Task: estimate the DFT (PBEsol) result for ZnGa2SiN4 (space group I-42m) (on the lattice of ZnGa2GeN4) (remark: without LO-TO splitting).
Answer: ω_max(Γ) 747 cm-1

Task: estimate the DFT (PBEsol) result for SnC (space group R3m).
Answer: calculated minimum vertical band gap 0.827 eV

Q: What does HISS give for Zr8Pd (space group I4/mmm)?
A: The cell volume per atom is 22.1 Å³/atom.

Task: estimate the MACE-MPA-0 (machine-learned potential) result for ordered Ba2Al0.5Ga1.5O5 (space group Fmm2).
Answer: cell volume per atom 15.7 Å³/atom

Q: What does DFT (r2SCAN) give for InB2N3 (space group P3m1) (remark: without LO-TO splitting)?
A: The ω_max(Γ) is 1289 cm-1.

Task: estimate the PET-MAD-S 1.6 (machine-learned potential) result for Cd2SePo (space group I-42d).
Answer: elastic stiffness coefficient c44 17.25 GPa, highest phonon frequency at q = 0 for the cell used in the calculation 169.8 cm-1, isotropic Poisson ratio (VRH) 0.362, polycrystalline P-wave velocity 2.988 km/s, transverse sound velocity v_t of the polycrystalline aggregate 1.390 km/s and θ_D from the mean sound velocity 145.0 K

Q: What does DFT (LDA) give for Hf4Se7S (space group Cm) (remark: doubtful: it includes the strain energy of another functional's geometry)?
A: The formation enthalpy is -1.35 eV atom⁻¹.

Task: estimate the PET-OMat-S+D3(BJ) (machine-learned potential) result for Al6As5Sb (space group P3m1).
Answer: polycrystalline shear modulus in the Voigt-Reuss-Hill approximation 36.89 GPa, Hill Young's modulus E_H 93.69 GPa, elastic stiffness coefficient c11 122.3 GPa, elastic stiffness coefficient c12 42.03 GPa, elastic stiffness coefficient c13 36.26 GPa and elastic stiffness coefficient c33 137.6 GPa

Q: What does HISS give for Ti3Cu4 (space group I4/mmm) (under uniaxial strain of -1% in the [001] direction)?
A: The N(E) within ~0.2 eV of E_F is 0.304 states/eV per atom, the spin polarisation of the electronic states near the Fermi level is 4.57 %, the highest spin magnetic moment among all atomic sites is 0.684 μ_B, the E(ε) − E(0) is 0.663 meV/atom and the tension-positive uniaxial stress is -1.498 GPa.
Experiment gives unstrained Ti3Cu4 (I4/mmm) an ordered moment of 0.17 μB (single crystal, for Ti, 5 K, single-crystal neutron diffraction).

Q: What does HSE12s give for Ni3FeAl4 (space group P4/mmm)?
A: The bulk elastic modulus is 178 GPa.

Q: What does CHGNet 0.3.0 (machine-learned potential) give for CaAlGa3O7 (space group P1) (-1% uniaxial strain along [010])?
A: The cell volume per atom is 13.7 Å³/atom.

Task: estimate the DFT (r2SCAN) result for Cu3Zn (space group P-6m2).
Answer: cell volume per atom 12.0 Å³/atom